DFT results

* Nb3Mo3PtAl (Pmm2): PET-OMat-S (machine-learned potential) bulk elastic modulus 191 GPa
* ZnSiAs$_{2}$ (R3m): r2SCAN volume 22 Å^3/atom
* Ru$_{5}$Pt$_{3}$ (P-6m2): PET-OMAD-S (machine-learned potential) E$_{f}$ 0.0 eV atom⁻¹
* AlB$_{2}$N$_{3}$ (I-4m2): RS-DDH computed minimum direct band gap 5.441 eV
* HfSH$_{2}$ (R3m), in the unit cell of HfSeH$_{2}$: r2SCAN computed bandgap energy 0.8 eV
* Sc$_{2}$InAlN$_{4}$ (P4mm): ωB97X computed bandgap energy 6.2 eV
* TaIrSi (F-43m): HSE06 computed minimum direct band gap 2.243 eV
* TaIr (P4/mmm), +1.5% strain along [100], no Poisson relaxation: PBEsol density of electronic states g(E) within roughly 0.2 eV on either side of the Fermi level 0.738 states/eV per atom, mean carrier speed at the Fermi energy 6.333 10⁵ m/s, energy relative to the unstrained structure 5.201 meV atom⁻¹, uniaxial stress (tension positive) 6.878 GPa
* Sn$_{6}$STe$_{5}$ (P-3m1): r2SCAN computed bandgap energy 0.0 eV
* Ag4Li2InGa (P4/mmm): r2SCAN density of electronic states g(E) within roughly 0.2 eV on either side of the Fermi level 0.270 states/eV per atom
* Sr2OsO6 (P-3): PBEsol (remark: doubtful: two programs disagree under PBEsol) ε$_{∞}$ (isotropic average) 7.314, directionally averaged long-wavelength refractive index 2.704
* AgInSnS$_{4}$ (I-4): PBEsol elastic Debye temperature θ$_{D}$ 211.8 K
* HfAuCuZn (F-43m): r2SCAN density of electronic states g(E) within roughly 0.2 eV on either side of the Fermi level 0.339 states/eV per atom, mean carrier speed at the Fermi energy 6.296 10⁵ m/s, intraband plasma frequency ω$_{p}$ (isotropic average) 4.782 eV, orientation-averaged ρλ product 14.48 10⁻¹⁶ Ω m²
* Hg$_{2}$Mg$_{2}$STe$_{2}$Se (Amm2): HSE06 computed minimum direct band gap 1.197 eV, harmonic mean of the directional hole effective masses 0.270 mₑ
* Cs$_{2}$LiAlCl$_{6}$ (Fm-3m), pressurized to 1.5 GPa: WC volume 24 Å^3/atom
* TiN (P-62m), in the unit cell of TiO: HSE06 (remark: without LO-TO splitting) highest optical phonon frequency at Γ 795 cm⁻¹
* BaNbP$_{2}$O$_{8}$ (C2/m), +0.75% uniaxial deformation along [100]: HSE06 volume 15 Å^3/atom
* Ca$_{2}$Ga$_{4}$Se$_{5}$S$_{3}$ (P1): PBEsol harmonic mean of the directional hole effective masses 0.604 mₑ, G$_{Hill}$ 23.02 GPa, Young's modulus (Voigt–Reuss–Hill average) 57.77 GPa, highest zone-center phonon frequency of the computed cell 362.7 cm⁻¹, enthalpy of mixing ΔH$_{mix}$ from the Cccm end members CaGa$_{2}$S$_{4}$ and CaGa$_{2}$Se$_{4}$ 6.835 meV atom⁻¹, Poisson's ratio (Hill) 0.255
* Sr3Al (P4/mmm): HSE06 density of electronic states g(E) within roughly 0.2 eV on either side of the Fermi level 0.743 states/eV per atom, mean carrier speed at the Fermi energy 4.166 10⁵ m/s
* CaSbO2Cl (P21/m), -1% biaxial strain in the (001) plane: PBEsol min. optical phonon freq. at Γ (imag. as negative) 88.81 cm⁻¹, ε$_{∞}$ (isotropic average) 4.072, directionally averaged long-wavelength refractive index 2.018
* AuAlSe$_{2}$ (P4$_{2}$/m): LDA (remark: without LO-TO splitting) highest optical phonon frequency at Γ 425 cm⁻¹
* KNa$_{2}$Cu$_{3}$P$_{2}$ (R-3m): PBEsol computed minimum direct band gap 0.511 eV
* Hf$_{3}$V$_{2}$CN$_{4}$ (P3m1), in the unit cell of Nb$_{3}$V$_{2}$CN$_{4}$: HSE06 density of electronic states g(E) within roughly 0.2 eV on either side of the Fermi level 0.163 states/eV per atom, spin polarisation near the Fermi level 15.13 %
* Ba2PCl (R-3m): PBEsol volume 34 Å^3/atom [experimental value: volume 35.15 Å³/atom (diffraction)]